Ho2AlSi2 (space group Immm, No. 71)
functional: PBE
atomic volume: 20.1 Å^3/atom
observed: volume 19.78 Å³/atom (diffraction)

Ca2SbF4 (space group P-3m1)
functional: r2SCAN
atomic volume: 17.0 Å^3/atom

BaZnSn (space group P4/nmm, No. 129)
functional: r2SCAN
atomic volume: 30.6 Å^3/atom
observed: BaZnSn (P63/mmc): volume 31.37 Å³/atom (diffraction)

Be2BO2(BO3) (space group Ima2, No. 46)
functional: r2SCAN
atomic volume: 8.5 Å^3/atom

La2WO6 (space group C2/c, No. 15)
functional: PBE
atomic volume: 15.3 Å^3/atom
observed: La2WO6 (Pmn21): volume 15.04 Å³/atom (298 K, diffraction)

CsK2Cu3P2 (space group R-3m, No. 166)
functional: r2SCAN
atomic volume: 24.6 Å^3/atom

RbFeTe2 (space group C2/c, No. 15)
functional: r²SCAN+rVV10
atomic volume: 34.8 Å^3/atom

TbRhPtGe (space group Pna2_1, No. 33)
functional: PBE
atomic volume: 18.1 Å^3/atom